* ordered In0.5Ga0.25Al0.25P [P3m1], at 4 GPa: PET-MAD-S 1.6 (machine-learned potential) volume 21.9 Å³ per atom
* W, +1.5% uniaxial strain parallel to [110]: r2SCAN volume 16.0 Å³ per atom [experiment: unstrained W (Im-3m): volume 15.85 Å³/atom (298 K, diffraction)]
* La2CoSi [R3m]: r2SCAN+rVV10 volume 27.4 Å³ per atom
* ordered In0.25Ga0.75P [Amm2]: PBEsol volume 21.4 Å³ per atom
* SrGeNb2O8 [C2/m]: CHGNet 0.3.0 (machine-learned potential) volume 15.8 Å³ per atom
* ordered W0.5Mo0.5Si0.5Ge1.5 [Cm]: HSEsol volume 14.2 Å³ per atom
* In3Ga2AsSb4 [R3m]: LDA volume 30.1 Å³ per atom
* alpha-cristobalite SiO2, +1% uniaxial strain parallel to [001]: AM05 volume 15.6 Å³ per atom [experiment: unstrained SiO2 (P41212): volume 14.40 Å³/atom (338 K, diffraction)]
* spinel CdAl2O4: PBEsol volume 10.5 Å³ per atom
* Pt3Se4S2 [C2/m]: rVV10 volume 21.0 Å³ per atom
* MgCuN [P42/mmc]: PBEsol volume 12.2 Å³ per atom
* Cd3SeSTe [C2221]: SevenNet-l3i5+D3(BJ) (machine-learned potential) volume 29.3 Å³ per atom